Calculated properties

Q: What does GLLB-SC give for ordered MoS0.5Se1.5 (P3m1, trigonal) (-3% isotropic strain within the (0001) plane)?
A: The calculated smallest direct gap is 1.888 eV.

In the lab, unstrained MgTe (F-43m) shows a band gap of 3.67 eV (2 K).
Task: estimate the SCAN0 result for NiAs-type MgTe (P63/mmc, hexagonal) (ε_[1-100] = -0.5%, uniaxial).
Answer: calculated smallest direct gap 3.909 eV, energy relative to the unstrained cell 0.156 meV/atom and uniaxial stress, positive in tension -0.357 GPa

Task: estimate the r2SCAN result for Cd2Zn2Se3Te (P3m1).
Answer: calculated smallest direct gap 0.319 eV

Measurements on Ga2AlN3 (alloy, P63mc) find a band gap of 4.09 eV (film, photoluminescence peak).
Q: What does PBE0 give for Ga2AlN3 (P3m1) (-1% biaxial strain in the (0001) plane)?
A: The calculated smallest direct gap is 4.576 eV.

Task: estimate the TASK result for Ba3ZnSe4 (R-3c, rhombohedral).
Answer: calculated smallest direct gap 3.224 eV

Task: estimate the HSE06 result for ordered Si0.5Ge2.5N4 (Pm, monoclinic) (under +3.6% shear between [001] and [010]).
Answer: calculated smallest direct gap 4.219 eV, energy relative to the unstrained cell 3.885 meV/atom and shear stress 2.901 GPa

Task: estimate the LDA result for ScHfNO2 (I212121, orthorhombic) (+1% isotropic strain within the (001) plane).
Answer: calculated smallest direct gap 2.419 eV

Q: What does GLLB-SC give for GaSCl (R3m, rhombohedral) (fixed AlSCl cell)?
A: The calculated smallest direct gap is 4.725 eV.

As measured, Al2O3 (hR10, R-3c) at ambient pressure has a band gap of 8.7 eV (ceramic, >99% purity).
Task: estimate the HSE06 result for post-perovskite Al2O3 (at 1.5 GPa).
Answer: calculated smallest direct gap 6.610 eV

Task: estimate the MN15 result for ordered Cd0.75Hg0.25S (R3m, rhombohedral).
Answer: calculated smallest direct gap 2.754 eV and median energy of the optical transitions 8.012 eV

Q: What does TM give for CO2 (P42/mnm, tetragonal)?
A: The calculated smallest direct gap is 7.034 eV.

Task: estimate the HSE06 result for CsGeSbCl6 (P312, trigonal) (fixed CsGeSbBr6 cell).
Answer: calculated smallest direct gap 3.574 eV